Simulation summary

CaNiGa2 (space group Cmcm) was studied in DFT-r2SCAN, where its atomic volume equals 18.0 Å³ per atom. In experiments on it, the volume is 18.29 Å³/atom (293 K, diffraction).
Within DFT-r2SCAN, LiPdH (space group P4mm) is found to have an atomic volume of 9.8 Å³ per atom.
Within r2SCAN+rVV10, NbMo2Si6 (space group Fmmm) is found to have an atomic volume of 13.7 Å³ per atom.
MgAl2Te2S2 (space group P-3m1) was studied in DFT-r2SCAN, where its atomic volume equals 26.9 Å³ per atom.
Sr2RhPtH6 (space group Fm-3m) was studied in DFT-PBEsol, where its atomic volume equals 10.7 Å³ per atom.
Within DFT-r2SCAN, CaMgAl (space group Imma) is found to have an atomic volume of 24.3 Å³ per atom.
Within DFT-r2SCAN, La2AgPaO6 (space group P63/mmc) is found to have an atomic volume of 16.4 Å³ per atom.
Within DFT-r2SCAN, Rb3Ag3P2 (space group R-3m) is found to have an atomic volume of 28.7 Å³ per atom.
K2Ga6Se7 (space group P-6) was studied in r2SCAN+rVV10, where its atomic volume equals 28.4 Å³ per atom.
NaTi3N4 (space group R-3m) was studied in DFT-r2SCAN, where its atomic volume equals 10.4 Å³ per atom.
ZrGe (space group Fm-3m) was studied in r2SCAN+rVV10, where its atomic volume equals 20.3 Å³ per atom.
ordered TlI0.5Cl0.5 (space group P4/mmm) was studied in r2SCAN+rVV10, where its atomic volume equals 31.8 Å³ per atom.
Within r2SCAN+rVV10, CaSiC (space group Cmcm) is found to have an atomic volume of 15.3 Å³ per atom.
ScMo2B6 (space group C2/m) was studied in DFT-PBEsol, where its atomic volume equals 8.8 Å³ per atom.
Within DFT-r2SCAN, Lu2HgO2Br4 (space group C2/m) is found to have an atomic volume of 24.1 Å³ per atom.
Within DFT-r2SCAN, SrCu2Si (space group R-3m) is found to have an atomic volume of 19.5 Å³ per atom.
Within DFT-r2SCAN, rock-salt SrO (space group Fm-3m) is found to have an atomic volume of 17.2 Å³ per atom. Measurements on it find a volume of 14.99 Å³/atom (diffraction).
Na6SnAs (space group P321) was studied in DFT-r2SCAN, where its atomic volume equals 27.7 Å³ per atom.
Within r2SCAN+rVV10, BaPbS2 (space group R-3m) is found to have an atomic volume of 29.4 Å³ per atom.
Within DFT-HSE06, Li7Zn6BeN7 (space group R3) is found to have an atomic volume of 9.2 Å³ per atom.
Within DFT-PBEsol, BiVO4 (space group Pmn21) is found to have an atomic volume of 14.8 Å³ per atom. As measured, BiVO4 (Pbcn) has a volume of 13.46 Å³/atom (diffraction).
AuScSe2 (space group R-3m) was studied in r2SCAN+rVV10, where its atomic volume equals 25.6 Å³ per atom.
Within r2SCAN+rVV10, LiAgO2 (space group Pnma) is found to have an atomic volume of 12.5 Å³ per atom.
Within DFT-r2SCAN, NiSi4P3 (space group Pmm2) is found to have an atomic volume of 17.9 Å³ per atom.
NH4Hg2I3 (space group P-42m) was studied in HSE06+D3, where its atomic volume equals 25.1 Å³ per atom.
Within DFT-r2SCAN, MoNiP2 (space group P63/mmc) is found to have an atomic volume of 13.7 Å³ per atom.
Within HSE06+D3, LaMg2I7 (space group P21/m) is found to have an atomic volume of 35.0 Å³ per atom.
TlHgInTe4 (space group I-4) was studied in DFT-r2SCAN, where its atomic volume equals 36.6 Å³ per atom.
Within DFT-r2SCAN, CsY(CN2)F2 (space group P4/nmm) is found to have an atomic volume of 19.8 Å³ per atom.
Within DFT-r2SCAN, Sc3NbH8 (space group Pm-3m) is found to have an atomic volume of 8.6 Å³ per atom.
Within DFT-r2SCAN, K3Lu(BO3)2 (space group Pnma) is found to have an atomic volume of 14.1 Å³ per atom.
Li3PdH3 (space group P4/mmm) was studied in DFT-r2SCAN, where its atomic volume equals 9.2 Å³ per atom.